rSCAN predicts that orthorhombic HfTeF2 in Pmmn has a V/N of 15.2 A^3/atom.

PBEsol predicts that cubic CsLi3Ta4Se12 in Im-3 has a V/N of 22.2 A^3/atom.

HSE06 predicts that tetragonal YTiMoIr2 in I-4m2 has a V/N of 19.0 A^3/atom.

r2SCAN predicts that hexagonal ZrTaCSn in P63mc has a V/N of 16.7 A^3/atom.

SevenNet-0 (machine-learned potential) gives tetragonal NbRh2Co in P4/mmm a V/N of 14.1 A^3/atom.

PET-OMat-S (machine-learned potential) gives MoMnFeGa in F-43m a V/N of 12.6 A^3/atom.

PBEsol gives orthorhombic Ti5Cr in Cmmm a V/N of 15.6 A^3/atom.

HISS predicts that DyNbO4 in C2/c has a V/N of 12.2 A^3/atom.

r2SCAN gives BaGa2Se4 in Cccm (+1.5% biaxial strain in the (010) plane) a V/N of 30.0 A^3/atom.

HSE06+D3 gives La2SnCl2 in R-3m a V/N of 33.3 A^3/atom.

r²SCAN+rVV10 predicts that tetragonal Sc2Co4SnGe in P4/nmm has a V/N of 13.7 A^3/atom.

TPSS gives monoclinic Cs3KAg2Sb2 in Pm a V/N of 41.3 A^3/atom.

r2SCAN gives tetragonal Pb3SnSe2Te2 in P4/mmm (uniaxial [110] strain of -0.75%) a V/N of 31.4 A^3/atom.

SOGGA gives orthorhombic Cu4CdHgSn2Te8 in Amm2 (under an applied pressure of 4 GPa) a V/N of 27.3 A^3/atom.

LDA predicts that trigonal Ca2H3Br in P-3m1 (uniaxial [0001] strain of +0.8%) has a V/N of 13.9 A^3/atom.

r2SCAN predicts that pyrite-type LiO2 (under an applied pressure of 10 GPa) has a V/N of 8.0 A^3/atom. Experiment gives LiO2 (Fm-3m) at ambient pressure a volume of 8.59 Å³/atom (diffraction).